AgCo4Ni3 (P3m1, trigonal), biaxial ε∥ = -0.75%, (0001) plane
functional: r2SCAN meta-GGA
cell volume per atom: 11.4 Å3/atom

Cd2ZnS3 (P3m1, trigonal)
functional: Stillinger-Weber (force field)
cell volume per atom: 23.0 Å3/atom

Ba4Bi2S (I4/mmm, tetragonal), at 1.5 GPa
functional: SG4
cell volume per atom: 41.1 Å3/atom

BaAu (Pm-3m, cubic)
functional: r2SCAN meta-GGA
cell volume per atom: 31.6 Å3/atom
experiment: BaAu (Pnma): volume 32.83 Å³/atom (diffraction)

PdGaBr6 (P-1, triclinic)
functional: r2SCAN meta-GGA
cell volume per atom: 26.3 Å3/atom

Pt7Pd (Fm-3m, cubic)
functional: EAM (force field)
cell volume per atom: 15.0 Å3/atom

VRh (Cmmm, orthorhombic), uniaxial strain ∥ [010]: -2.25%
functional: r2SCAN meta-GGA
cell volume per atom: 13.3 Å3/atom
experiment: unstrained VRh (P4/mmm): volume 13.58 Å³/atom (diffraction)

3R-niobium disulfide, at 1 GPa
functional: r2SCAN+D3(BJ)
cell volume per atom: 18.9 Å3/atom

LuGeTeO6 (P312, trigonal)
functional: MACE-MPA-0 (machine-learned potential)
cell volume per atom: 12.5 Å3/atom

BaGa2B2O7 (Cmcm, orthorhombic)
functional: DFT (PBEsol)
cell volume per atom: 12.3 Å3/atom
experiment: volume 12.36 Å³/atom (diffraction)

Cd6SnS3Se4 (Cm, monoclinic), biaxial ε∥ = -1%, (001) plane
functional: PET-OMAD-S (machine-learned potential)
cell volume per atom: 21.5 Å3/atom

CoAg8 (I4/mmm, tetragonal)
functional: r2SCAN meta-GGA
cell volume per atom: 16.8 Å3/atom

Ga5Al2As3Sb4 (R3m)
functional: r2SCAN meta-GGA
cell volume per atom: 26.3 Å3/atom

V3B2 (P4/mbm, tetragonal)
functional: vdW-DF3-opt2
cell volume per atom: 9.7 Å3/atom
experiment: volume 10.02 Å³/atom (diffraction)

YCoF6 (R-3, rhombohedral)
functional: PET-OMat-S (machine-learned potential)
cell volume per atom: 15.0 Å3/atom

AlAgF6 (R-3, rhombohedral), uniaxial strain ∥ [0001]: -3%
functional: r2SCAN meta-GGA
cell volume per atom: 11.7 Å3/atom